{"formula": "MgZrO3", "sg": "Cm", "case": "-3.6% biaxial strain in the (001) plane", "xc": "HSE06@PBE", "theoretical band gap Eg [eV]": 4.67}
{"formula": "fcc titanium", "xc": "MACE-MPA-0 (machine-learned potential)", "highest Γ-point phonon frequency of the simulation cell [cm-1]": 151.5}
{"formula": "orthorhombic Bi1 Ca1 I1", "sg": "Fmmm, No. 69", "case": "P = 6 GPa", "xc": "DFT (PBE)", "volume [A^3/atom]": 29.5}
{"formula": "tetragonal Bi1 O1 S2 Y1", "sg": "P4/nmm, No. 129", "xc": "MACE-MPA-0+D3(BJ) (machine-learned potential)", "formation energy per atom [eV/atom]": -1.89}
{"formula": "L12 AuCu3", "case": "+3% strain along the [001] axis, no transverse cell relaxation", "xc": "DFT (PBEsol)", "mean NN distance [Å]": 2.626, "shortest Au–neighbor distance in the first coordination shell [Å]": 2.626, "longest Au bond length in the first coordination shell [Å]": 2.666}
{"formula": "rhombohedral C1 Hf1 N1 Ti1", "sg": "R3m, No. 160", "xc": "RPBE", "theoretical band gap Eg [eV]": 0.00}
{"formula": "cubic CdAl2Se4 (cadmium aluminum selenide)", "sg": "Fd-3m, No. 227", "case": "constrained to the CdCr2Se4 lattice", "experiment": "unstrained CdAl2Se4 (tetragonal, chalcopyrite type, I-4): bulk modulus 52.1 GPa (Birch-Murnaghan fit)", "xc": "DFT (PBE)", "bulk modulus B0 [GPa]": 72}
{"formula": "K2PbSnF6", "sg": "P4/mmm", "xc": "mBJ", "conduction-band effective mass [m₀]": 0.60}
{"formula": "orthorhombic Pd1 Pt1", "sg": "Imma, No. 74", "xc": "rSCAN", "remark": "doubtful", "density of states N(E) averaged over approximately EF ± 0.4 eV [states/eV per atom]": 1.519}
{"formula": "trigonal Hf1 Mo1 N2", "sg": "P-3m1, No. 164", "xc": "DFT (PBE)", "volume [A^3/atom]": 11.0}
{"formula": "monoclinic O6 Si2 Sn1", "sg": "C2, No. 5", "xc": "HSE03", "theoretical lowest direct bandgap [eV]": 5.220}
{"formula": "cubic Ge1 O4 Si1", "sg": "F-43m, No. 216", "xc": "DFT (PBE)", "theoretical lowest direct bandgap [eV]": 4.140}
{"formula": "hexagonal N8 Pb3 Si3", "sg": "P-6, No. 174", "xc": "PET-OMat-S (machine-learned potential)", "C44 [GPa]": 44.37, "Poisson's ratio (Hill)": 0.278, "isotropic aggregate VP [km/s]": 4.926, "aggregate shear-wave velocity VS [km/s]": 2.732, "θD from elastic constants [K]": 374.9}
{"formula": "AgBSi", "sg": "P63/mmc", "case": "at 5 GPa", "xc": "DFT (PBEsol)", "relative volume variation [%]": -4.042}
{"formula": "orthorhombic Hf1 P2 S6", "sg": "Fdd2, No. 43", "case": "+0.5% (001) biaxial strain", "xc": "DFT (PBEsol)", "remark": "doubtful", "conduction-band effective mass [m₀]": 1.66}
{"formula": "Cr3TiN", "sg": "R-3m", "xc": "MACE-MPA-0 (machine-learned potential)", "remark": "doubtful", "θD from elastic constants [K]": 440.6}
{"formula": "cubic Ba2 O6 Ti1 Zr1", "sg": "Fm-3m, No. 225", "xc": "MACE-MPA-0+D3(BJ) (machine-learned potential)", "volume [A^3/atom]": 14.0}
{"formula": "orthorhombic Mo3 S8 W1", "sg": "Pmm2, No. 25", "xc": "GFN1-xTB (tight binding)", "remark": "doubtful: it relaxed to a cell whose proportions differ from the given one's by over 8%", "bulk modulus B0 [GPa]": 56}
{"formula": "rhombohedral Au2 Cd1 Ni1 Zn4", "sg": "R-3m, No. 166", "xc": "MACE-MPA-0 (machine-learned potential)", "remark": "without LO-TO splitting", "maximum zone-center phonon frequency (no LO-TO splitting) [cm-1]": 175}
{"formula": "cubic cesium lead tribromide", "xc": "PET-OMAD-S (machine-learned potential)", "remark": "without LO-TO splitting", "maximum zone-center phonon frequency (no LO-TO splitting) [cm-1]": 97}
{"formula": "Sr2VRuO6", "sg": "P-1", "xc": "PBE+U", "formation energy per atom [eV/atom]": -2.59}
{"formula": "ferroelectric orthorhombic zirconium oxide", "case": "-2% (001) biaxial strain", "xc": "rigid-ion Morse (force field)", "E(ε) − E(0) [meV per atom]": 18.40, "avg. in-plane stress (+ = tension) [GPa]": -13.28}
{"formula": "zincblende aluminium phosphide", "sg": "F-43m, No. 216", "experiment": "bulk modulus 95 GPa", "xc": "DFT (PBEsol)", "bulk modulus B0 [GPa]": 87}
{"formula": "hexagonal Mn6 Sn6 Zr1", "sg": "P6/mmm, No. 191", "xc": "DFT (PBEsol)", "remark": "doubtful: the average over energy may be far from the value at the Fermi level itself, and can even change the other way", "density of states N(E) averaged over approximately EF ± 0.4 eV [states/eV per atom]": 0.558, "near-EF spin polarization [%]": 1.22}
{"formula": "rhombohedral YScO3 (yttrium orthoscandate)", "sg": "R-3c, No. 167", "xc": "PBE0", "remark": "doubtful: it includes the strain energy of another functional's geometry", "structural energy difference relative to the R-3 form [meV per atom]": 65.06}
{"formula": "rhombohedral NiO (nickel monoxide)", "sg": "R-3m, No. 166", "xc": "r2SCAN+rVV10", "magnetic moment [μB/atom]": 0.00}
{"formula": "cubic Al3 Ga1 N4", "sg": "P-43m, No. 215", "experiment": "Al0.75Ga0.25N (alloy, wurtzite, P63mc): band gap 5.25 eV (film, 300 K, deep-UV photoluminescence)", "xc": "GW (G₀W₀@PBE)", "theoretical band gap Eg [eV]": 4.75}
{"formula": "rhombohedral Cd1 Hg1 Te2", "sg": "R3m, No. 160", "xc": "Stillinger-Weber (force field)", "volume [A^3/atom]": 33.8}
{"formula": "trigonal Al1 N3 Sc1 Y1", "sg": "P3m1, No. 156", "case": "uniaxial [1-100] strain of -2.4%", "xc": "GW (G₀W₀@LDA)", "theoretical band gap Eg [eV]": 1.07}
{"formula": "cubic potassium hexachlorostannate(IV)", "case": "ε_biax = +2.25% in the (001) plane, all other strains zero", "xc": "PBE+D3(BJ)", "theoretical lowest direct bandgap [eV]": 2.488}
{"formula": "tetragonal Ga3 Rb1", "sg": "I-4m2, No. 119", "xc": "HSE06@PBE", "remark": "doubtful: the step to a band edge, which was taken from another method's bands, may not hold here", "theoretical lowest direct bandgap [eV]": 0.539}
{"formula": "Al2B2N3Sb", "sg": "P3m1", "xc": "PBE+D3(BJ)", "remark": "doubtful", "formation energy per atom [eV/atom]": -0.06}